Calculated properties

Calculations on Na2HgGaF8 [Cmmm] with DFT-r2SCAN yield a largest magnetic moment from the spin density integrated over an atomic sphere of 0.31 μB.
With DFT-r2SCAN, we obtain for V4Rh3Pt [Pmma] a largest magnetic moment from the spin density integrated over an atomic sphere of 1.13 μB and a relative energy of the lowest-lying non-altermagnetic spin structure (lowest altermagnet taken as zero) of -8.0 meV per magnetic atom.
With DFT-r2SCAN, we obtain for NaMnP [P4/nmm] a largest magnetic moment from the spin density integrated over an atomic sphere of 3.76 μB. Experimentally, it has an ordered moment of 3.63 μB (powder, for Mn, 15 K, neutron diffraction).
With DFT-r2SCAN, we obtain for Hf2NiPt9 [P4/mmm] a largest magnetic moment from the spin density integrated over an atomic sphere of 1.34 μB.
With DFT-r2SCAN, we obtain for CrMnCoGa [Imm2] a largest magnetic moment from the spin density integrated over an atomic sphere of 3.37 μB.
With DFT-r2SCAN, we obtain for Cr3SnN [P-4m2] a largest magnetic moment from the spin density integrated over an atomic sphere of 2.69 μB.
With DFT-r2SCAN, we obtain for GaCr5S8 [Cm] a largest magnetic moment from the spin density integrated over an atomic sphere of 2.72 μB.
Calculations on Fe5Ga3Ge2 [Cmcm] with DFT-r2SCAN yield a largest magnetic moment from the spin density integrated over an atomic sphere of 2.51 μB and a relative energy of the lowest-lying non-altermagnetic spin structure (lowest altermagnet taken as zero) of -68 meV per magnetic atom.
With DFT-r2SCAN, we obtain for ZrVCo [Imma] a largest magnetic moment from the spin density integrated over an atomic sphere of 0.42 μB, a mean spin-splitting energy over the uppermost 1 eV of the occupied bands of 0.044 eV, a splitting between spin-up and spin-down bands averaged over the bottom 1 eV of empty states of 0.052 eV and a relative energy of the lowest-lying non-altermagnetic spin structure (lowest altermagnet taken as zero) of -3.4 meV per magnetic atom.
With r2SCAN+U+rVV10, we obtain for V6O5F19 [Cm] a largest magnetic moment from the spin density integrated over an atomic sphere of 0.74 μB.
With DFT-r2SCAN, we obtain for CrRhPt4 [Fddd] a largest magnetic moment from the spin density integrated over an atomic sphere of 3.02 μB.
Calculations on Hf2Mn12P7 [P-6] with DFT-r2SCAN yield a largest magnetic moment from the spin density integrated over an atomic sphere of 3.49 μB.
With r2SCAN+U+rVV10, we obtain for MnSn2(BO3)2 [C2/m] a largest magnetic moment from the spin density integrated over an atomic sphere of 4.25 μB.
Calculations on CsTlPuSe3 [P21/m] with r2SCAN+rVV10 yield a largest magnetic moment from the spin density integrated over an atomic sphere of 4.21 μB.
With r2SCAN+U, we obtain for V2O3 [P1] a largest magnetic moment from the spin density integrated over an atomic sphere of 1.53 μB. Measurements on V2O3 (phase not stated) find an ordered moment of 1.2 μB (for V, antiferromagnetic phase).
Calculations on TiTaPt2 [P4/mmm] with DFT-r2SCAN yield a largest magnetic moment from the spin density integrated over an atomic sphere of 0.16 μB.